Volume: calculated and measured

### C14H18MgO (C2/c)
| source | value | notes |
|---|---|---|
| r2SCAN+rVV10 | 8.37 Å³/atom | calculated |
| expt. | 9.29 Å³/atom | 193 K, diffraction |

### YbRhIn (Pnma)
| source | value | notes |
|---|---|---|
| DFT (r2SCAN) | 21 Å³/atom | calculated |
| expt. | 20.30 Å³/atom | diffraction |

### cubic perovskite NdCoO3 (Pm-3m)
| source | value | notes |
|---|---|---|
| SevenNet-0 (machine-learned potential) | 11 Å³/atom | calculated |
| DFT-PBE | 10.88 Å³/atom | calculated |
| expt. | 10.72 Å³/atom | diffraction |

### hexagonal FeInO3 (P63/mmc)
| source | value | notes |
|---|---|---|
| r2SCAN+rVV10 | 11.64 Å³/atom | calculated |
| hybrid DFT (HSE06) | 11.73 Å³/atom | calculated |
| DFT (r2SCAN) | 11.74 Å³/atom | calculated |
| r2SCANh | 11.67 Å³/atom | calculated |
| PW91 | 12.29 Å³/atom | calculated |
| DFT-PBE | 12.06 Å³/atom | calculated |
| r2SCAN+U+rVV10 | 11.73 Å³/atom | calculated |
| MACE-MPA-0 (machine-learned potential) | 12.43 Å³/atom | calculated |
| expt. | 11.67 Å³/atom | 296 K, diffraction |

### Ni6Si2B (P-62m)
| source | value | notes |
|---|---|---|
| DFT (LDA) | 9.656 Å³/atom | calculated |
| PET-OMAD-S (machine-learned potential) | 9.965 Å³/atom | calculated |
| PW91 | 10.41 Å³/atom | calculated |
| DFT-PBE | 10.34 Å³/atom | calculated |
| PET-OMat-S (machine-learned potential) | 10.27 Å³/atom | calculated |
| DFT-PBEsol | 9.964 Å³/atom | calculated |
| r2SCAN+rVV10 | 9.918 Å³/atom | calculated |
| DFT (r2SCAN) | 10 Å³/atom | calculated |
| expt. | 10.38 Å³/atom | diffraction |

### Pb12Ta9O20F29 (I4/m)
| source | value | notes |
|---|---|---|
| DFT (r2SCAN) | 14.59 Å³/atom | calculated |
| expt. | 14.68 Å³/atom | diffraction |

### orthorhombic GeS2
| source | value | notes |
|---|---|---|
| DFT-PBEsol | 26.06 Å³/atom | calculated |
| PBE+D3 | 25.2 Å³/atom | calculated |
| vdW-DF2 | 28.19 Å³/atom | calculated |
| LAK | 26.71 Å³/atom | calculated |
| optB88-vdW | 25.75 Å³/atom | calculated |
| r2SCANh | 27.76 Å³/atom | calculated |
| DFT (LDA) | 23.85 Å³/atom | calculated |
| MACE-MPA-0 (a learned potential that was trained on PBE), at its own relaxed structure and not DFT's | 28.56 Å³/atom | calculated |
| expt. | 24.82 Å³/atom | diffraction |

### C7H10O6 (P21)
| source | value | notes |
|---|---|---|
| r2SCAN+rVV10 | 8.17 Å³/atom | calculated |
| expt. | 9.11 Å³/atom | 293 K, diffraction |

### auricupride (Cu3Au)
| source | value | notes |
|---|---|---|
| DFT-PBE | 13.52 Å³/atom | calculated |
| DFT (r2SCAN) | 13.02 Å³/atom | calculated |
| WC | 12.85 Å³/atom | calculated |
| r2SCAN-L | 13.37 Å³/atom | calculated |
| PBE0 | 13.39 Å³/atom | calculated |
| hybrid DFT (HSE06) | 13.41 Å³/atom | calculated |
| DFT-PBEsol | 12.81 Å³/atom | calculated |
| r2SCAN+D3 | 12.74 Å³/atom | calculated |
| expt. | 13.08 Å³/atom | diffraction |

### C3H7ClFN (P21/c)
| source | value | notes |
|---|---|---|
| r2SCAN+rVV10 | 8.83 Å³/atom | calculated |
| expt. | 9.50 Å³/atom | 93 K, diffraction |

### C4H16As2N2O8 (P21/c)
| source | value | notes |
|---|---|---|
| r2SCAN+rVV10 | 8.39 Å³/atom | calculated |
| expt. | 8.99 Å³/atom | 293 K, diffraction |

### B2 NiAl (Pm-3m)
| source | value | notes |
|---|---|---|
| SCAN | 11.59 Å³/atom | calculated |
| DFT (r2SCAN) | 11.72 Å³/atom | calculated |
| DFT-PBEsol | 11.73 Å³/atom | calculated |
| hybrid DFT (HSE06) | 11.77 Å³/atom | calculated |
| r2SCAN0 | 11.52 Å³/atom | calculated |
| PBE+SOC | 12.11 Å³/atom | calculated |
| PBE0 | 11.76 Å³/atom | calculated |
| RPBE | 12.39 Å³/atom | calculated |
| expt. | 11.96 Å³/atom | diffraction |

### B33 ZrNi
| source | value | notes |
|---|---|---|
| HSE06+D3 | 15.68 Å³/atom | calculated |
| PBE0 | 16.43 Å³/atom | calculated |
| r2SCAN+rVV10 | 16.39 Å³/atom | calculated |
| DFT (r2SCAN) | 16.54 Å³/atom | calculated |
| B3LYP | 16.97 Å³/atom | calculated |
| AM05 | 16.15 Å³/atom | calculated |
| hybrid DFT (HSE06) | 16.44 Å³/atom | calculated |
| DFT (LDA) | 15.64 Å³/atom | calculated |
| expt. | 16.65 Å³/atom | diffraction |

### C4H10CdN6OS2 (P2/c)
| source | value | notes |
|---|---|---|
| r2SCAN+rVV10 | 11.19 Å³/atom | calculated |
| expt. | 11.93 Å³/atom | 294 K, diffraction |

### C-type AlP3O9 (Cc)
| source | value | notes |
|---|---|---|
| r2SCAN+rVV10 | 11.27 Å³/atom | calculated |
| DFT (r2SCAN) | 11.48 Å³/atom | calculated |
| expt. | 11.39 Å³/atom | diffraction |

### CaMnP2O7 (P-1)
| source | value | notes |
|---|---|---|
| PBE+U | 12.4 Å³/atom | calculated |
| r2SCAN+U | 11.84 Å³/atom | calculated |
| expt. | 11.81 Å³/atom | diffraction |